First-principles data

PET-OMat-S (machine-learned potential) run on L12 Fe3Ni finished: longitudinal speed of sound in a polycrystal = 4.680 km/s, transverse speed of sound in a polycrystal = 2.742 km/s, elastic Debye temperature = 414.1 K
r²SCAN+rVV10 run on Ni4GeSi3 (Pm) (remark: doubtful: it includes the strain energy of another functional's geometry) finished: formation energy = -0.43 eV/atom
DFT (PBE) run on ScGaN2 (P3m1), on the lattice of InGaN2 finished: calculated smallest direct gap = 1.910 eV
DFT (PBE) run on InAlSbAs (R3m), on the lattice of InGaSbAs finished: mean distance to the nearest neighbour = 2.656 Å, mean distance from the Al site to its 4 nearest neighbours = 2.640 Å
PET-MAD-S 1.6 (machine-learned potential) run on ZrTaGe2 (No. 47) finished: volume = 17.9 Å³/atom
DFT (PBEsol) run on SnNBr, two-dimensional (2D) nanosheet finished: calculated band gap = 1.33 eV
DFT (PBE) run on InTaO4 (No. 13), keeping the GdTaO4 lattice finished: lowest optical phonon at the zone centre (negative if imaginary) = 86.31 cm⁻¹
AM05 run on LaOs4Sb12 (Im-3) finished: density of states within about 0.4 eV of the Fermi level = 0.324 states/eV per atom
SevenNet-l3i5 (machine-learned potential) run on LaMnRuSi2 (No. 119), uniaxial strain ∥ [100]: +3%, transverse dimensions constant finished: energy relative to the unstrained cell = 7.763 meV/atom, uniaxial stress, positive in tension = 4.571 GPa
DFT (PBE) run on HgZn4Te5 (I-4) finished: calculated smallest direct gap = 0.821 eV
HSE03 run on ordered In0.5Ga0.5As0.5P0.5 (No. 8) finished: calculated band gap = 0.80 eV
DFT (PBE) run on TiWN2 (No. 187), +2% biaxial strain parallel to (0001), zero out-of-plane strain (remark: doubtful: the average over energy may be far from the value at the Fermi level itself, and can even change the other way) finished: density of states within about 0.2 eV of the Fermi level = 0.441 states/eV per atom
GW (G₀W₀@PBE) run on ReO3-type WO3 finished: calculated band gap = 0.99 eV; vs observed: WO3 (phase not stated): band gap 2.6 eV (direct)
DFT (PBEsol) run on pyrochlore Y2Hf2O7 (Fd-3m), -1% biaxial strain in the (001) plane finished: density = 7.771 g/cm³, mean distance to the nearest neighbour = 2.100 Å, shortest distance from Y to its first shell of neighbours = 2.239 Å, longest distance from Y to its first shell of neighbours = 2.470 Å, strain normal to the (001) plane = 0.682 %
HSE06 hybrid DFT run on CaLa2TiO6 (R-3) finished: calculated smallest direct gap = 4.939 eV
DFT (PBE) run on SnSe2 (I-42d), on the lattice of GeSe2 finished: mean distance to the nearest neighbour = 2.554 Å, mean distance from the Sn site to its 4 nearest neighbours = 2.554 Å
DFT-LDA run on TaV2W3 (Cmmm), +0.75% uniaxial strain along [100] finished: volume = 14.8 Å³/atom
r2SCAN meta-GGA run on LuSiGeTaO8 (I-4m2) finished: volume = 11.3 Å³/atom
PBE+U run on NaCoTi3O8 (Cm) finished: formation energy = -2.90 eV/atom
revPBE run on ordered Sn0.2Si0.3Ge0.5 (No. 119), +2.4% (001) biaxial strain (remark: doubtful: so small a gap may close between the k-points) finished: calculated band gap = 0.04 eV
RPBE+D3 run on Sn (No. 191) finished: volume = 28.1 Å³/atom; vs observed: Sn (I41/amd): volume 27.05 Å³/atom (diffraction)
DFT (PBE) run on wurtzite GaP finished: elastic constant C33 = 174.1 GPa, elastic constant C44 = 41.57 GPa, Poisson's ratio (Hill average) = 0.227, Vickers hardness (empirical estimate) = 7.632 GPa, longitudinal speed of sound in a polycrystal = 5.977 km/s, transverse speed of sound in a polycrystal = 3.551 km/s; vs observed: GaP (F-43m): Poisson's ratio 0.31 (single crystal), longitudinal speed of sound 6.3 km/s, transverse speed of sound 3.75 km/s; GaP (sphalerite, F-43m): Vickers hardness 940 kgf/mm² (50 g load, square pyramid)
DFT (PBEsol) run on trigonal Ti2C (No. 166), -1% (10-10) biaxial strain finished: lattice constant a = 3.060 Å, lattice constant c = 14.16 Å, density = 4.714 g/cm³, mean distance to the nearest neighbour = 2.089 Å, shortest distance from Ti to its first shell of neighbours = 2.089 Å, longest distance from Ti to its first shell of neighbours = 2.102 Å
r²SCAN+rVV10 run on Ca3H2I4 (No. 139), under 3 GPa finished: calculated smallest direct gap = 2.646 eV
SevenNet-l3i5 (machine-learned potential) run on Sn2ZrTiO6 (P4mm) finished: lowest optical phonon at the zone centre (negative if imaginary) = -91.23 cm⁻¹
revTPSS run on MnP-type ZrTe finished: volume = 24.1 Å³/atom; vs observed: volume 24.20 Å³/atom (293 K, diffraction)
DFT (PBEsol) run on CsRbPtI6 (No. 216), -0.8% (111) biaxial strain finished: energy relative to the unstrained cell = 0.439 meV/atom, mean in-plane stress, positive in tension = -0.217 GPa
HSE06@PBE run on SnPI (Cm), +3.38% shear strain between [010] and [001] finished: calculated smallest direct gap = 1.081 eV
r2SCAN meta-GGA run on Ti2MoN3 (No. 71), under 4 GPa finished: density of states within about 0.2 eV of the Fermi level = 0.416 states/eV per atom
SevenNet-0 (machine-learned potential) run on KBa4P3O (I4/mcm) finished: volume = 30.3 Å³/atom
MACE-MPA-0+D3(BJ) (machine-learned potential) run on cotunnite HfO2, +2% biaxial strain parallel to (010), zero out-of-plane strain finished: energy relative to the unstrained cell = 14.86 meV/atom, mean in-plane stress, positive in tension = 11.19 GPa
DFT (PBEsol) run on GeSe, two-dimensional (2D) nanosheet, isotropic in-plane strain of +1.5% finished: calculated band gap = 1.02 eV